Q: What does PBE+D3 give for GaCl3 (gallium trichloride) (space group C2/m, no. 12)?
A: The ΔEf is -1.21 eV atom⁻¹.
As measured, it has a formation enthalpy of -525 kJ/mol (298 K, thermochemical tables).

Q: What does LDA give for inverse spinel nickel ferrite (space group Imma, no. 74) (remark: the same as without the splitting, since it is a metal in LDA)?
A: The ω_max(Γ) with LO-TO splitting is 652 cm^-1.

Q: What does AM05 give for B2 MgAg (space group Pm-3m)?
A: The elastic stiffness constant C33 is 88.1 GPa, the elastic stiffness constant C44 is 55.3 GPa and the elastic stiffness constant C66 is 55.3 GPa.
When it is measured, the C44 is 51.7 GPa (beta', single crystal, 77 K).

Q: What does HSEsol give for Sr(NO3)2 (strontium nitrate) (space group Pa-3, no. 205)?
A: The elastic stiffness constant C33 is 47.2 GPa, the elastic stiffness constant C44 is 18.4 GPa and the elastic stiffness constant C66 is 18.4 GPa.
When it is measured, the C44 is 15.9 GPa (293 K, ultrasonic).